First-principles data

Hf₂MnSi₂ (#12)
functional: DFT-r2SCAN
cell volume per atom: 16 Å³/atom

Al2TeSe2 (I41md)
functional: DFT-r2SCAN
cell volume per atom: 29 Å³/atom

antiperovskite Cr₃GaN
functional: DFT-PBEsol
cell volume per atom: 11 Å³/atom

BiLaSn (#129)
functional: rev-vdW-DF2
cell volume per atom: 31 Å³/atom

fcc B₆Fe₂₃
functional: DFT-r2SCAN
cell volume per atom: 10 Å³/atom
lab value: volume 10.74 Å³/atom (diffraction)

hexavanadium tridecaoxide (#12)
functional: r²SCAN+U
cell volume per atom: 11 Å³/atom
lab value: volume 11.49 Å³/atom (diffraction)

Hg₂S₂TeZn (#36)
functional: r²SCAN+rVV10
cell volume per atom: 26 Å³/atom

AgGa₂NaO₄ (#164)
functional: DFT-r2SCAN
cell volume per atom: 11 Å³/atom

N₆Si₂Sr₅ (#15)
functional: DFT-r2SCAN
cell volume per atom: 17 Å³/atom

CoSiZr (#62)
functional: DFT-r2SCAN
cell volume per atom: 15 Å³/atom

Cl₅Cu₂Rb₂ (#62)
functional: DFT-HSE06
cell volume per atom: 33 Å³/atom

vanadium(III) fluoride (#167)
functional: r²SCAN+U
cell volume per atom: 13 Å³/atom
lab value: volume 12.95 Å³/atom (diffraction)